Simulation summary

| Crystal | Symmetry | Method | Result | measured |
|---|---|---|---|---|
| RaAc2O4 | Fd-3m | HSE06 hybrid DFT | theoretical least direct gap 3.83 eV; density 7.74 g/cm³; energy above competing phases 3 meV/atom | - |
| Cr6NiPt | Pm-3 | r2SCAN meta-GGA | formation energy 0.01 eV/atom | - |
| NiMnF6 | P-31c | r²SCAN+U | formation energy -2.45 eV/atom | - |
| CoCrO4 | I-4 | r²SCAN+U | largest atomic moment 2.46 μB; magnetisation 0.00 T; lead of parallel spins over the best other order -8.5 meV per magnetic atom | - |
| MgRuB | Fddd | r2SCAN meta-GGA | volume 13.0 Å³/atom | - |
| Pt5Al3 | Pbam | GGA-PBE | formation energy -0.90 eV/atom | formation enthalpy = -704 kJ/mol (quoted from the de Boer and Pretorius compilations) |
| chalcopyrite CuGaS2 | - | r2SCAN meta-GGA | energy given off on taking up O2 4.04 eV per molecule; mass that the first step takes up as O2 6.1 % | - |
| SrCaSi4 | I-4m2 | r2SCAN meta-GGA | formation energy -0.40 eV/atom | - |